{"formula": "Ca₂Ag₂Al", "sg": "Immm", "xc": "r2SCAN meta-GGA", "bulk modulus B [GPa]": 52}
{"formula": "MnTa2Se6", "sg": "C2/m", "xc": "r2SCAN+rVV10", "bulk modulus B [GPa]": 37}
{"formula": "Na2Si2S5", "sg": "Cmcm", "xc": "r2SCAN meta-GGA", "bulk modulus B [GPa]": 21}
{"formula": "ZrVPt₆", "sg": "P4/mmm", "xc": "r2SCAN meta-GGA", "bulk modulus B [GPa]": 243}
{"formula": "sternbergite (AgFe2S3)", "sg": "Cmce", "xc": "r2SCAN meta-GGA", "bulk modulus B [GPa]": 39}
{"formula": "Y₂FeGe₄", "sg": "Amm2", "xc": "r2SCAN meta-GGA", "bulk modulus B [GPa]": 82}
{"formula": "BaSr₂CaPt", "sg": "P4/mmm", "xc": "r2SCAN meta-GGA", "bulk modulus B [GPa]": 24}
{"formula": "U2SiO8·2H2O", "sg": "Fddd", "xc": "r2SCAN meta-GGA", "bulk modulus B [GPa]": 61}
{"formula": "K2Mg(H2P2O7)2·2H2O", "sg": "P-1", "xc": "r2SCAN meta-GGA", "bulk modulus B [GPa]": 24}
{"formula": "Zr₄CuC₂N", "sg": "R3̄m", "xc": "r2SCAN meta-GGA", "bulk modulus B [GPa]": 182}
{"formula": "NdPtIn", "sg": "P6̄2m", "xc": "r2SCAN meta-GGA", "bulk modulus B [GPa]": 102}
{"formula": "MnAgGa₂", "sg": "P4/mmm", "xc": "r2SCAN meta-GGA", "bulk modulus B [GPa]": 88}
{"formula": "CsAgF₃", "sg": "I4/mcm", "xc": "r2SCAN meta-GGA", "bulk modulus B [GPa]": 45}
{"formula": "PrMnGe", "sg": "P4/nmm", "xc": "r2SCAN meta-GGA", "bulk modulus B [GPa]": 74}
{"formula": "epsilon-TaN", "sg": "P6̄2m", "xc": "r2SCAN meta-GGA", "bulk modulus B [GPa]": 327, "experimental value": "bulk modulus 288 GPa (powder, synchrotron X-ray diffraction in a diamond anvil cell)"}
{"formula": "Ag4Zn2Al", "sg": "Cmmm", "xc": "r2SCAN meta-GGA", "bulk modulus B [GPa]": 95}
{"formula": "ScFeRu4Ga2", "sg": "P4/mmm", "xc": "r2SCAN meta-GGA", "bulk modulus B [GPa]": 208}
{"formula": "Y₃MgN", "sg": "Cmmm", "xc": "r2SCAN meta-GGA", "bulk modulus B [GPa]": 69}
{"formula": "CaYCu₄", "sg": "Imm2", "xc": "r2SCAN meta-GGA", "bulk modulus B [GPa]": 74}
{"formula": "Cu₃Ti₃S₈", "sg": "R3̄m", "xc": "r2SCAN meta-GGA", "bulk modulus B [GPa]": 95}
{"formula": "Ba2Pd4Ge3As", "sg": "P-4m2", "xc": "r2SCAN meta-GGA", "bulk modulus B [GPa]": 79}
{"formula": "V₂Pd₉Al", "sg": "P4/mmm", "xc": "r2SCAN meta-GGA", "bulk modulus B [GPa]": 184}
{"formula": "Sb6O7(SO4)2", "sg": "Ccc2", "xc": "r2SCAN meta-GGA", "bulk modulus B [GPa]": 41}
{"formula": "ZrRh₂Zn", "sg": "Fm3̄m", "xc": "r2SCAN meta-GGA", "bulk modulus B [GPa]": 191}
{"formula": "BaPdAsO₆", "sg": "P312", "xc": "r2SCAN meta-GGA", "bulk modulus B [GPa]": 106}
{"formula": "Cs₄Mg₃F₁₀", "sg": "Cmce", "xc": "r2SCAN meta-GGA", "bulk modulus B [GPa]": 40}
{"formula": "CaYZn₂Al₂", "sg": "P3̄m1", "xc": "r2SCAN meta-GGA", "bulk modulus B [GPa]": 56}
{"formula": "Ag₇Ga", "sg": "Fm3̄m", "xc": "r2SCAN meta-GGA", "bulk modulus B [GPa]": 103}
{"formula": "MgZr₃", "sg": "P4/mmm", "xc": "r2SCAN meta-GGA", "bulk modulus B [GPa]": 75}
{"formula": "Mo₂NiP", "sg": "C2/m", "xc": "r2SCAN meta-GGA", "bulk modulus B [GPa]": 264}
{"formula": "ZrMoN", "sg": "P4/nmm", "xc": "r2SCAN meta-GGA", "bulk modulus B [GPa]": 257}
{"formula": "Pt6AuAl", "sg": "P4/mmm", "xc": "r2SCAN meta-GGA", "bulk modulus B [GPa]": 241}